{"formula": "ordered Ge0.375Si0.625", "sg": "P-4m2", "xc": "PET-OMat-S (machine-learned potential)", "V/N [Å^3/atom]": 21.5}
{"formula": "germania", "sg": "I-4m2", "xc": "MACE-MPA-0+D3(BJ) (machine-learned potential)", "V/N [Å^3/atom]": 17.1, "lab value": "GeO2 (P42/mnm): volume = 9.26 Å³/atom (diffraction)"}
{"formula": "MgGeN2", "sg": "R3m", "xc": "HSE06 hybrid DFT", "V/N [Å^3/atom]": 11.8}
{"formula": "hexagonal sodium antimonide", "xc": "DFT-LDA", "V/N [Å^3/atom]": 27.4, "lab value": "volume = 29.48 Å³/atom (diffraction)"}
{"formula": "Hf3Cu2Ag", "sg": "Cmm2", "xc": "DFT (PBEsol)", "V/N [Å^3/atom]": 17.2}
{"formula": "CaPt2P4", "sg": "I4/mmm", "xc": "r2SCAN meta-GGA", "V/N [Å^3/atom]": 18.8}
{"formula": "ordered In0.8Al0.2P", "sg": "Imm2", "xc": "r2SCAN meta-GGA", "V/N [Å^3/atom]": 24.6}
{"formula": "LuInO2F2", "sg": "Pc", "xc": "r2SCAN meta-GGA", "V/N [Å^3/atom]": 13.0}
{"formula": "MgCaZn3Te5", "sg": "Imm2", "xc": "SevenNet-l3i5 (machine-learned potential)", "V/N [Å^3/atom]": 33.2}
{"formula": "In3AsSb2", "sg": "P-3m1", "xc": "DFT (PBEsol)", "V/N [Å^3/atom]": 25.9}
{"formula": "zinc-blende CdS", "sg": "F-43m", "case": "-1% uniaxial strain along [001]", "xc": "rVV10", "V/N [Å^3/atom]": 26.2, "lab value": "unstrained CdS (F-43m): volume = 24.81 Å³/atom (diffraction)"}
{"formula": "MoZn3", "sg": "Pm-3m", "xc": "HSE06 hybrid DFT", "V/N [Å^3/atom]": 14.2}
{"formula": "MgAuCuGa", "sg": "F-43m", "xc": "SG4", "V/N [Å^3/atom]": 15.2}
{"formula": "K3AgBr3I", "sg": "Cm", "xc": "PET-OMat-S (machine-learned potential)", "V/N [Å^3/atom]": 38.0}
{"formula": "TiInSi", "sg": "Cmcm", "xc": "DFT-LDA", "V/N [Å^3/atom]": 16.8}
{"formula": "Zr2AgAl", "sg": "Cmmm", "xc": "r2SCAN meta-GGA", "V/N [Å^3/atom]": 19.4}
{"formula": "NaLiSn2F6", "sg": "R3", "xc": "MS0", "V/N [Å^3/atom]": 15.3}
{"formula": "BaAu2GaGe", "sg": "I-4m2", "case": "-0.75% (110) biaxial strain", "xc": "mBEEF", "V/N [Å^3/atom]": 22.7}
{"formula": "La2PtAl3", "sg": "R-3m", "xc": "DFT (PBEsol)", "V/N [Å^3/atom]": 20.6}
{"formula": "PtPd2Al", "sg": "P4/mmm", "xc": "PET-MAD-S 1.6 (machine-learned potential)", "V/N [Å^3/atom]": 14.6}
{"formula": "ZnRh2Ga", "sg": "Fm-3m", "xc": "MS2", "V/N [Å^3/atom]": 13.3}
{"formula": "WAlO4", "sg": "Cmmm", "xc": "DFT (PBEsol)", "V/N [Å^3/atom]": 9.9, "lab value": "WAlO4 (C2/m): volume = 9.78 Å³/atom (diffraction)"}
{"formula": "silicon carbide", "sg": "I212121", "case": "P = 5 GPa", "xc": "vdW-DF2", "V/N [Å^3/atom]": 11.3, "lab value": "SiC (R3m) at ambient pressure: volume = 10.34 Å³/atom (diffraction)"}
{"formula": "RaNaSF", "sg": "P4/nmm", "xc": "HISS", "V/N [Å^3/atom]": 23.8}
{"formula": "sulphur dioxide", "sg": "P42/mbc", "xc": "rVV10", "V/N [Å^3/atom]": 14.3, "lab value": "SO2 (Aea2): volume = 18.45 Å³/atom (143 K, diffraction)"}
{"formula": "SnGeSi2O8", "sg": "Cmm2", "xc": "r2SCAN meta-GGA", "V/N [Å^3/atom]": 9.2}
{"formula": "scheelite-type AgTcO4", "sg": "I41/a", "xc": "PET-OMat-S (machine-learned potential)", "V/N [Å^3/atom]": 14.6, "lab value": "volume = 13.84 Å³/atom (100 K, diffraction)"}
{"formula": "CaSn3Se4", "sg": "Pm-3m", "xc": "r2SCAN meta-GGA", "V/N [Å^3/atom]": 27.1}
{"formula": "cadmoselite (cadmium selenide)", "xc": "bond-order (force field)", "V/N [Å^3/atom]": 27.6, "lab value": "volume = 28.05 Å³/atom (diffraction)"}
{"formula": "Ga7N2P2As3", "sg": "R3m", "xc": "GFN1-xTB (tight binding)", "V/N [Å^3/atom]": 20.4}
{"formula": "magnesium cyanamide", "sg": "R-3m", "xc": "r2SCAN meta-GGA", "V/N [Å^3/atom]": 10.8}
{"formula": "Au4AgIn", "sg": "C2/m", "case": "-0.8% axial strain in the [001] direction", "xc": "r2SCAN meta-GGA", "V/N [Å^3/atom]": 18.1}